DFT results

Q: What does PBEsol give for Ta₇V (R-3m)?
A: The cell volume per atom is 17.1 Å³ per atom.

Task: estimate the r2SCAN result for In₃Ga₃Al₄P₆As₄ (Cm).
Answer: formation energy -0.51 eV per atom

Q: What does HSE06+D3 give for C₅H₅BrIN (P2₁/m)?
A: The mean first-shell distance ⟨R⟩ for the Br site is 1.867 Å.

Task: estimate the HSE12 result for CuSnO₂ (C2/m) ((010) in-plane biaxial strain of -4.5%).
Answer: calculated energy gap 2.36 eV

Q: What does HSE06 give for AlGaO3 (C2/c) (+0.8% biaxial strain in the (001) plane)?
A: The calculated energy gap is 4.82 eV.
Experiment gives AlGaO3 (alloy, R-3c) a band gap of 6.45 eV (film, XPS energy-loss onset).

Q: What does HSE06 give for Cd₂MgSe₂Te (P3m1)?
A: The energy at which optical absorption first reaches 10 per micrometre is 3.121 eV, the reflectivity R(λ = 589 nm) is 19.93 %, the refractive index at 589 nm is 2.602, the optical extinction coefficient at a wavelength of 589 nm is 0.160, the refractive index at 193 nm is 1.959 and the optical extinction coefficient at a wavelength of 193 nm is 1.841.

Q: What does vdW-DF-cx give for Y₄PdCu₂Zn (R-3m)?
A: The density of states within about 0.2 eV of the Fermi energy is 0.603 states/eV per atom.

Q: What does r2SCAN give for NbIrGa₅ (P4/mmm) (P = 15 GPa)?
A: The cell volume per atom is 15.0 Å³ per atom.

Q: What does SevenNet-l3i5 (machine-learned potential) give for LiCuPb₂Cl₆ (R3)?
A: The C44 is 7.28 GPa, the isotropic Poisson ratio (VRH) is 0.343, the isotropic aggregate V_P is 2.550 km s⁻¹, the S-wave velocity of the polycrystalline material is 1.247 km s⁻¹ and the elastic Debye temperature θ_D is 137.5 K.

Task: estimate the HSE06 result for Cs₂AgAuCl₅F (Fmm2).
Answer: cell length a 10.56 Å, b 11.51 Å, c-axis lattice parameter 10.03 Å, calculated density 4.177 g/cm³ and mean distance to the closest neighbouring atom 2.521 Å

Task: estimate the HSE06 result for VRuFeIn (F-43m).
Answer: lowest zone-centre optic mode frequency (negative when imaginary) 180.4 cm^-1

Q: What does SevenNet-0 (machine-learned potential) give for lithium orthotantalate (I-43m)?
A: The bulk modulus B_0 is 98 GPa.

Task: estimate the SevenNet-l3i5 (machine-learned potential) result for Ga4AlBP4Sb2 (Cm).
Answer: lowest zone-centre optic mode frequency (negative when imaginary) 70.22 cm^-1

Task: estimate the PBEsol+DMFT result for T′-type La326 (P = 8 GPa).
Answer: largest persistent d-electron local moment in the paramagnet 1.203 Bohr magnetons and maximum short-time (τ = 0) d-shell moment 1.505 Bohr magnetons

Task: estimate the vdW-DF-C09 result for Nb3Co2Rh (Cm).
Answer: density of states within about 0.4 eV of the Fermi energy 1.085 states/eV per atom

Task: estimate the r2SCAN+SOC result for Zr₂S (P6₃/mmc) (P = 2.5 GPa).
Answer: cell volume per atom 20.0 Å³ per atom

Task: estimate the EAM (force field) result for TiCo₂Al₅ (I4/mmm) (remark: doubtful: it relaxed to a cell whose proportions differ from the given one's by over 8%).
Answer: bulk modulus B_0 77 GPa

Task: estimate the LDA result for HfZr₃Pb₂As₂ (P3m1).
Answer: calculated energy gap 0.00 eV

Task: estimate the SevenNet-0 (machine-learned potential) result for KBiSTe (R3m).
Answer: bulk modulus B_0 27 GPa

Q: What does B3PW91 give for Cs4CuAuAs2 (C2/m)?
A: The calculated lowest direct band-gap energy E_dir is 2.115 eV.

Q: What does r2SCAN give for ZrTaNb₆ (Amm2)?
A: The density of states within about 0.2 eV of the Fermi energy is 1.430 states/eV per atom, the polycrystalline shear modulus in the Voigt-Reuss-Hill approximation is 29.83 GPa, the Young's modulus (Voigt–Reuss–Hill average) is 84.29 GPa, the isotropic Poisson ratio (VRH) is 0.413, the isotropic aggregate V_P is 4.662 km s⁻¹ and the S-wave velocity of the polycrystalline material is 1.794 km s⁻¹.

Task: estimate the PET-OMat-S (machine-learned potential) result for MnFe₈Co₃Ni₄ (P4mm).
Answer: cell volume per atom 11.2 Å³ per atom

Task: estimate the PBEsol result for Pd4Cu3Ga (Pmmm).
Answer: calculated energy gap 0.00 eV

Q: What does TASK give for LaScOTe₂ (P4/nmm)?
A: The median optical transition energy E_med is 4.523 eV.